Calculated properties

Q: What does DFT (r2SCAN) give for Hf on the Zr site in ZrAgIn2 (P4/mmm) (sublattice concentration 1/8)?
A: The lattice parameter a is 4.429 Å, the unit cell dimension c is 4.230 Å, the mean dopant-site bond length (CN = 12) is 3.074 Å and the volumetric strain based on volume per atom is -0.236 %.

Task: estimate the DFT (r2SCAN) result for Sn on the Ga site (site 1 of 3) in Ca2IrPd3Ga4 (C222) (sublattice concentration 1/12).
Answer: lattice parameter a 6.012 Å, lattice constant b 6.025 Å, unit cell dimension c 10.39 Å, mean dopant-site bond length (CN = 4) 2.649 Å and volumetric strain based on volume per atom 1.356 %

Q: What does DFT (r2SCAN) give for CaCu4In8 (C2/m)?
A: The lattice parameter a is 11.15 Å, the lattice constant b is 9.584 Å and the unit cell dimension c is 5.690 Å.

Q: What does hybrid DFT (HSE06) give for lanthanum stannate pyrochlore?
A: The lattice parameter a is 10.70 Å.
Measurements on it find a = 10.697 Å (cubic pyrochlore, powder XRD).

Q: What does DFT (r2SCAN) give for Bi on the Cd site (site 1 of 2) in CdHg2Te3 (Pm) (sublattice concentration 1/4)?
A: The lattice parameter a is 8.116 Å, the lattice constant b is 4.708 Å, the unit cell dimension c is 11.51 Å, the mean dopant-site bond length (CN = 4) is 3.047 Å and the volumetric strain based on volume per atom is 3.435 %.

Task: estimate the DFT (r2SCAN) result for SrMg4Ga2 (Cmmm).
Answer: lattice parameter a 4.557 Å, lattice constant b 16.00 Å and unit cell dimension c 4.556 Å

Q: What does DFT (r2SCAN) give for Au on the Co site in BaLa2Co (R3m) (sublattice concentration 1/7)?
A: The lattice parameter a is 4.210 Å, the unit cell dimension c is 29.83 Å, the mean dopant-site bond length (CN = 6) is 3.080 Å and the volumetric strain based on volume per atom is 2.425 %.

Q: What does DFT-PBEsol give for a (110)-oriented film of TiNbMnRu (approximately 9 Å thick)?
A: The lattice parameter a is 4.304 Å, the lattice constant b is 6.087 Å, the average nearest-neighbor distance is 2.537 Å and the thickness between the outermost atoms is 6.463 Å.

Task: estimate the DFT (r2SCAN) result for Hf on the Nb site (14-fold site) in Nb4W2Mo3 (P-3m1) (sublattice concentration 1/16).
Answer: lattice parameter a 4.551 Å, unit cell dimension c 8.380 Å, mean dopant-site bond length (CN = 14) 2.998 Å and volumetric strain based on volume per atom 0.398 %

Q: What does DFT (r2SCAN) give for V7Ge (I4/mmm)?
A: The lattice parameter a is 4.231 Å, the unit cell dimension c is 11.95 Å, the ρ is 6.662 g cm⁻³, the average nearest-neighbor distance is 2.565 Å and the minimum interatomic distance is 2.545 Å.

Task: estimate the DFT (r2SCAN) result for Ti6GaC (R-3).
Answer: lattice parameter a 7.806 Å, unit cell dimension c 7.068 Å, ρ 4.928 g cm⁻³, average nearest-neighbor distance 2.172 Å and minimum interatomic distance 2.075 Å

Task: estimate the DFT (r2SCAN) result for Ti2Pd2GaBi (I-42d).
Answer: lattice parameter a 6.145 Å and unit cell dimension c 12.20 Å

Q: What does DFT (r2SCAN) give for Fe5Co2Ni (Pm)?
A: The lattice parameter a is 2.458 Å, the lattice constant b is 4.001 Å and the unit cell dimension c is 9.325 Å.

Task: estimate the hybrid DFT (HSE06) result for P on the Bi site in rhombohedral bismuth iron oxide (R3c) (sublattice concentration 1/8).
Answer: lattice parameter a 5.573 Å, unit cell dimension c 14.18 Å, mean dopant-site bond length (CN = 6) 2.257 Å and volumetric strain based on volume per atom 1.219 %

Task: estimate the DFT-PBEsol result for Co3Al2B2 (Cmmm).
Answer: lattice parameter a 2.906 Å, lattice constant b 16.80 Å, unit cell dimension c 2.740 Å, ρ 6.267 g cm⁻³, average nearest-neighbor distance 2.106 Å and minimum interatomic distance 1.754 Å

Q: What does DFT (r2SCAN) give for Ge7C (P-43m)?
A: The lattice parameter a is 5.409 Å.

Q: What does DFT (r2SCAN) give for a two-dimensional crystal of Mo2S2SeTe?
A: The lattice parameter a is 3.307 Å, the lattice constant b is 5.687 Å and the thickness between the outermost atoms is 3.634 Å.

Q: What does DFT (r2SCAN) give for Cu2CdGeSe2Te2 (C2)?
A: The lattice parameter a is 12.90 Å, the lattice constant b is 5.988 Å and the unit cell dimension c is 5.975 Å.

Q: What does hybrid DFT (HSE06) give for Bi on the Zn site (site 2 of 2) in Mg5Zn3Se8 (Cmm2) (sublattice concentration 1/6)?
A: The lattice parameter a is 8.357 Å, the lattice constant b is 8.287 Å, the unit cell dimension c is 11.96 Å, the mean dopant-site bond length (CN = 4) is 2.909 Å and the volumetric strain based on volume per atom is 3.268 %.

Task: estimate the DFT (r2SCAN) result for In on the Sn site in TiSnS4 (Pnc2) (sublattice concentration 1/4).
Answer: lattice parameter a 6.242 Å, lattice constant b 5.533 Å, unit cell dimension c 7.190 Å, mean dopant-site bond length (CN = 6) 2.591 Å and volumetric strain based on volume per atom 0.077 %

Task: estimate the DFT (r2SCAN) result for Cu5Hg2Al (Fmmm) (remark: doubtful: the k-mesh, or the interpolation on it, may be too coarse).
Answer: lattice parameter a 5.934 Å and lattice constant b 6.065 Å

Q: What does r2SCAN+D3(BJ) give for tetradymite-type Bi2Se2Te?
A: The lattice parameter a is 4.233 Å and the unit cell dimension c is 29.80 Å.
In the lab, it shows a = 4.183, c = 29.137 Å (tetradymite-type).

Q: What does DFT (r2SCAN) give for MnRh6Pt (Pmmm)?
A: The lattice parameter a is 3.819 Å, the lattice constant b is 5.400 Å and the unit cell dimension c is 5.400 Å.

Task: estimate the DFT (r2SCAN) result for Mg8Ag2In (Imm2).
Answer: lattice parameter a 4.731 Å, lattice constant b 14.10 Å and unit cell dimension c 6.954 Å

Task: estimate the DFT-PBEsol result for MgLi3 (Pm-3m).
Answer: lattice parameter a 4.301 Å

Task: estimate the DFT (r2SCAN) result for YNi3AlB (P6/mmm).
Answer: lattice parameter a 5.178 Å and unit cell dimension c 6.652 Å

Task: estimate the DFT-PBEsol result for disilver carbonate (P21/m).
Answer: lattice parameter a 3.140 Å, lattice constant b 9.585 Å and unit cell dimension c 4.948 Å
Measurements on it find a = 4.852, b = 9.553, c = 3.255 Å (diffraction structure refinement, on the paper's own axes).

Q: What does DFT (r2SCAN) give for C substituting for N (site 3 of 4) in Hf6ZrN7 (C2/m) (1 in 21)?
A: The lattice parameter a is 5.559 Å, the lattice constant b is 3.210 Å, the unit cell dimension c is 18.46 Å, the mean dopant-site bond length (CN = 6) is 2.236 Å and the volumetric strain based on volume per atom is 0.416 %.

Q: What does DFT (r2SCAN) give for I on the S site in LaAuSTe (Pbcm) (sublattice concentration 1/8)?
A: The lattice parameter a is 6.570 Å, the lattice constant b is 7.844 Å, the unit cell dimension c is 8.162 Å, the mean distance between the dopant and the closest atom is 3.176 Å and the volumetric strain based on volume per atom is 2.382 %.

Task: estimate the DFT (r2SCAN) result for Bi on the Ga site in V2GaC MAX phase (sublattice concentration 1/8).
Answer: lattice parameter a 2.951 Å, unit cell dimension c 12.79 Å, mean dopant-site bond length (CN = 12) 2.859 Å and volumetric strain based on volume per atom 2.397 %

Task: estimate the DFT (r2SCAN) result for BaZrN2 (I-42d).
Answer: lattice parameter a 6.006 Å and unit cell dimension c 8.622 Å

Task: estimate the DFT (r2SCAN) result for AgCu9 (Pmmm).
Answer: lattice parameter a 2.583 Å, lattice constant b 3.574 Å, unit cell dimension c 13.06 Å, ρ 9.359 g cm⁻³, average nearest-neighbor distance 2.513 Å and minimum interatomic distance 2.494 Å